First-principles data

crystal, symmetry, case, method, remark, ionization energy [eV], observed
CrAgP₂Se₆, "C2, No. 5", "nanosheet, layer number N = 1", rev-vdW-DF2, -, 5.60, -
Ge3Si, R3m, "(11-20) surface, 10.0 Å film, hydrogen-capped", HSE06@PBE, -, 4.77, -
(112̄0)-oriented AlBAsSb surface, "R3m, No. 160", 7.8 Å thick, HSE06 hybrid DFT, -, 5.38, -
(100)-oriented ordered Sn₀.₅Si₀.₅O₂ surface, "P4̄2₁m, No. 113", 4.5 Å thick, HSE06@PBE, -, 9.30, -
hexagonal Na3Sb, P63/mmc, "(0001) surface, 4.7 Å film", DFT-LDA, -, 2.95, "Na3Sb (P63/mmc): ionisation energy = 3.1 eV (film, effective photoemission threshold of photocathode)"
(112̄0)-oriented ordered In₀.₅Ga₀.₅P₀.₅As₀.₅ surface, "P3m1, No. 156", 8.1 Å thick, HSE06+D3(BJ), -, 5.59, -
H4NBr, P-43m, "(110) surface, 11.2 Å film", TPSS, -, 5.62, -
(101)-oriented MgLiN surface, "P4₂/mmc, No. 131", 5.8 Å thick, HSE06@PBE, -, 4.08, -
LiI, -, "(110)-oriented film, ~10 Å thick", r²SCAN+D3(BJ), -, 5.93, -
(010)-oriented SiO₂ surface, "Cc, No. 9", 13.2 Å thick, RPBE, -, 6.07, SiO2 (amorphous): ionisation energy = 9.4 eV
Sn₃MgO₄, "Pmm2, No. 25", "nanosheet, layer number N = 1", r²SCAN+D3(BJ), doubtful, 5.67, -
(010)-oriented AlAgSSe surface, "Cc, No. 9", 8.2 Å thick, r2SCAN meta-GGA, -, 5.98, -
karrooite (Ti₂MgO₅), "Cmcm, No. 63", "(001) surface, 10.0 Å thick", r2SCAN meta-GGA, -, 6.35, -
CdCl₂, -, nanosheet, WC, -, 8.04, -
(100)-oriented FeTeS surface, "Pmn2₁, No. 31", 7.2 Å thick, LDA+U, doubtful, 5.22, -
(112̄0)-oriented ordered Cd₀.₅Zn₀.₅Te surface, "P3m1, No. 156", 4.5 Å thick, WC, -, 5.69, -
Si₃N₄, -, "(0001)-oriented film, approximately 7 Å thick, with Sb on the outermost N sites", r2SCAN meta-GGA, -, 5.44, -
Bi₃SbS₆, -, nanosheet, DFT (PBE), doubtful, 5.48, -
TlBiTe2, R-3m, "(10-10) surface, 6.6 Å film", RPBE, -, 4.19, -
rutile SnO2, P42/mnm, "(100) surface, 4.8 Å film", HSE06@PBE, -, 9.35, SnO2 (P42/mnm): ionisation energy = 7.9 eV (valence band maximum relative to vacuum)
(112̄0)-oriented AlGaInAs₃ surface, "P3m1, No. 156", 4.2 Å thick, DFT-LDA, -, 5.43, -
(110)-oriented NaCl-type CaSe surface, -, 6.3 Å thick, HSE06 hybrid DFT, -, 4.52, -
PtS2, P-3m1, "sheet, 1 layer", PBE+D3(BJ), -, 6.36, -
(010)-oriented ordered Ga₀.₇₅Al₀.₂₅P₀.₇₅As₀.₂₅ surface, "Cm, No. 8", 3.9 Å thick, HSE06@PBE, -, 6.06, -
γ-GaSe, "R3m, No. 160", "nanosheet, 3-layer stack", r²SCAN+D3(BJ), -, 5.53, GaSe (P-6m2): ionisation energy = 5.4 eV (ultraviolet photoemission in ultrahigh vacuum)
(112̄0)-oriented ordered AlP₀.₅As₀.₅ surface, "R3m, No. 160", 9.9 Å thick, DFT (PBE), -, 5.48, -
(010)-oriented TaLaO₄ surface, "P2/c, No. 13", 11.3 Å thick, vdW-DF-C09, -, 6.71, -
(101̄0)-oriented CdZn₂Mg₃Te₆ surface, "P31m, No. 157", 13.4 Å thick, r2SCAN meta-GGA, -, 5.84, -
HfSSe, "C2/m, No. 12", "nanosheet, 3-layer stack", HSE06@PBE, -, 6.23, -
(110)-oriented GaAs surface, -, 10.2 Å thick, PBE+D3(BJ), -, 4.92, "ionisation energy = 5.47 eV ((110) face, 300 K, photoelectric threshold)"
SbGaSe₂Te, "R3m, No. 160", "nanosheet, layer number N = 1", PBE+D3(BJ), doubtful, 4.38, -
(001)-oriented Nb₃N₅ surface, "Cmcm, No. 63", 15.5 Å thick, PW91, -, 4.58, -